Computed values

Q: What does r2SCAN+rVV10 give for Li2Tl2GeTe4 (space group Fmm2)?
A: The mass per unit volume is 6.39 g/cm^3, the energy above the convex hull of competing phases is 21 meV/atom and the cohesive energy is 2.98 eV/atom.

Q: What does HSE06 give for thallium(I) orthoborate (space group No. 189)?
A: The theoretical E_g^dir is 1.82 eV.

Task: estimate the PBE result for AlPO4 (space group Cm).
Answer: atomic volume 19.0 Å³/atom
As measured, AlPO4 (P3221) has a volume of 12.88 Å³/atom (298 K, diffraction).

Q: What does PBE give for Sn2MnGd6 (space group No. 189)?
A: The magnetic moment is 4.91 μ_B/atom.

Task: estimate the PBE result for Os2Fe2EuB4 (space group No. 81).
Answer: theoretical bandgap energy 0.00 eV

Q: What does r2SCAN give for K2Tc2F11 (space group I4/mmm) (remark: the magnetic order is undecided)?
A: The largest local moment is 1.30 μB, the magnetisation μ_0M is 0.00 T, the Fermi-level spin polarization magnitude is 0.0 % and the magnetic energy difference ΔE = E_other − E_FM (lowest-energy other order) is -1 meV per magnetic atom.

Q: What does PBE give for TiCs2S3 (space group No. 63)?
A: The atomic volume is 32.1 Å³/atom.

Q: What does r2SCAN give for AlNi4Mn3 (space group No. 123)?
A: The theoretical bandgap energy is 0.00 eV.

Task: estimate the PBE result for manganese tungsten oxide (space group No. 13).
Answer: enthalpy of formation -1.96 eV/atom
Experiment gives MnWO4 (P2/c) a formation enthalpy of -1305 kJ/mol (monoclinic, 298 K).

Q: What does r2SCAN give for ordered Cd0.25Zn0.75S (space group No. 31)?
A: The magnetic moment is 0.00 μ_B/atom.

Task: estimate the HSEsol result for LaCa2NaS4 (space group No. 139).
Answer: enthalpy of formation -2.20 eV/atom

Q: What does rev-vdW-DF2 give for ZrAlO2N (space group No. 156)?
A: The exfoliation energy is 30.7 meV Å⁻².